DFT results

With r2SCAN, we obtain for Os2TaAl in Fm-3m, #225 a K0 of 291 GPa.

Calculations on Li3Sb(OH)6Cl2 in C2, #5 with r²SCAN+rVV10 yield a K0 of 25 GPa.

Calculations on Fe2As in Amm2, #38 with r2SCAN yield a K0 of 113 GPa. When Fe2As (P4/nmm) is measured, the bulk modulus is 168.6 GPa (high-pressure synchrotron X-ray diffraction).

With r2SCAN, we obtain for Hf4N5 in C2/m a K0 of 218 GPa.